First-principles data

1. Tm2O2Te (I4/mmm): r2SCAN heat of formation -3.32 eV per atom
2. IGZO (P2/m): HSE06 calculated band gap 3.02 eV [expt.: ZnInGaO4 (R-3m): band gap 3.27 eV (powder, optical gap)]
3. Ba2PN3 (Cmcm): HSE06 calculated smallest direct gap 2.67 eV, calculated fundamental gap including spin–orbit effects 2.61 eV
4. NbCuAu7In (Cm), (001) surface, another cut: r2SCAN γ_surf 1.01 J m⁻²
5. Pd5Cu2Ga (Pbam): r2SCAN compression modulus 174 GPa
6. MgGa26N27 (F-43m), neutral missing N atom: r2SCAN vacancy-induced Δμ_tot 0.00 μB
7. BiScO3 (R3c): r2SCAN ρ 7.27 g/cm³, ΔE vs. competing phases 27 meV/atom, E_coh 5.51 eV per atom
8. PtIn32Sb31 (Cm): r2SCAN+rVV10 calculated band gap 0.00 eV